When TaFePtPd (I-4m2) (+1% biaxial strain in the (001) plane) is calculated with r²SCAN (remark: without LO-TO splitting), the highest phonon wavenumber at q = 0 (without LO–TO splitting) is 186 1/cm. We ran PET-OMAD-S (machine-learned potential) on SrGeSe2 (Cm) and found that its cell volume per atom is 27 Å^3/atom. When MgScRh (I4mm) is calculated with optPBE-vdW, the longitudinal wave velocity of the polycrystalline aggregate is 4.843 km s⁻¹, the vt (polycrystal) is 2.629 km s⁻¹ and the Debye temperature ΘD from the average sound velocity is 329.1 K. When InGa3N4 (alloy, P63mc) is measured, the band gap is 2.55 eV (film, 105 nm, 295 K, optical transmission). We ran HSE06 on InGa3N4 (I-42m) and found that its calculated band gap Eg is 2.2 eV.